[GGA-PBE] L12 Fe3Pt, (111) facet, 4.2-Å-thick slab (remark: doubtful): spin polarization around the Fermi energy = -59.58 %
[GGA-PBEsol] HfTiO4 (Pmc2_1): lattice constant a = 3.849 Å, unit-cell parameter b = 9.296 Å, c-axis lattice parameter = 6.132 Å
[GGA-PBE] PtNiGe2 (Pmn21), (010) surface, 5.6 Å film: average nearest-neighbor distance = 2.387 Å, height difference between the highest and lowest nuclei in the film = 5.169 Å, minimum nearest-neighbour distance = 2.301 Å
[HSE06@PBE] matlockite-type SrFCl (P4/nmm), (100) surface, 10.4 Å film: ionization energy = 7.61 eV
[GGA-PBE] Zn2STe (R3m), Se(S) defect, substitution level 1/7: substitutional energy = 0.02 eV
[PET-OMat-S+D3(BJ) (machine-learned potential)] Sb2Te3 (Pnma): V/N = 31.8 Å³/atom [measured: Sb2Te3 (R-3m): volume 31.24 Å³/atom (diffraction)]
[LDA] Al4P3Sb (P1), Si substituting for P (site 2 of 3), 1 in 12 (remark: doubtful): total magnetic moment per cell = 0.199 Bohr magnetons, maximum spin magnetic moment on a single atom = 0.042 Bohr magnetons
[LDA] WO3 (Pm-3m): lattice constant a = 3.791 Å [measured: a = 3.772 Å (powder)]
[GGA-PBEsol] SnSi3 (P1): lattice constant a = 3.964 Å, unit-cell parameter b = 7.048 Å, c-axis lattice parameter = 10.73 Å
[r²SCAN] Zr4CN3 (C2/m), (010) facet, 8.1-Å-thick slab: E_vac − EF = 2.62 eV
[r²SCAN] SnGeSiN4 (P2_1/m), (010) facet, 7.9-Å-thick slab: conduction band minimum below the vacuum level = 5.39 eV
[GGA-PBE] Nb2AsP (Imm2): V/N = 16.9 Å³/atom
[r²SCAN] RuCoAl2 (P4/mmm), neutral V(Ru) defect, 32 atoms per supercell: mean outward displacement of first-shell atoms from the defect site = 0.009 Å, maximum host-atom displacement Δr_max = 0.041 Å
[GGA-PBEsol] Co2NiAl (I4/mmm), (100) facet, 5.3-Å-thick slab: γ_surf = 2.58 J m-2
[r²SCAN] Pb5S4Se (C2/m), (100) facet, 12.3-Å-thick slab: conduction band minimum below the vacuum level = 3.72 eV
[rev-vdW-DF2] Ag, (001) facet, 18.2-Å-thick slab: E_vac − EF = 4.55 eV [measured: work function 4.64 eV (fcc, single crystal, (001) face)]
[r²SCAN] rutile-type IrO2, neutral V(O) defect, 24 atoms per supercell: mean outward displacement of first-shell atoms from the defect site = -0.133 Å, maximum host-atom displacement Δr_max = 0.212 Å
[GGA-PBE] SnPbSTe (R3m), Cl substituting for Te, 25% Cl: lattice constant a = 4.378 Å, c-axis lattice parameter = 21.56 Å, average distance from the impurity site to the 6 nearest atoms = 3.224 Å, relative change in volume per atom = -0.810 %
[PET-MAD-S 1.6 (machine-learned potential)] Ti3S4 (P63/m), (0001) surface, 5.0 Å film: γ_surf = 0.98 J m-2
[PET-MAD-S 1.6 (machine-learned potential)] Si2C (C222_1): V/N = 12.3 Å³/atom
[HSE06@PBE] La3YAl4O12 (Im-3m): calculated band gap = 5.06 eV
[GGA-PBEsol] NaZnAs (P4/nmm), at a (001) biaxial strain of +2.25%: calculated maximum gap around the Fermi energy = 0.306 eV, calculated energy gap between occupied and unoccupied states = 0.306 eV
[LDA] MgSnN2 (P-6m2), (11-20) facet, 5.6-Å-thick slab (remark: doubtful): E_vac − EF = 5.12 eV
[LDA] SnGeSSe (Pmc21): effective mass of electrons = 0.30 m_e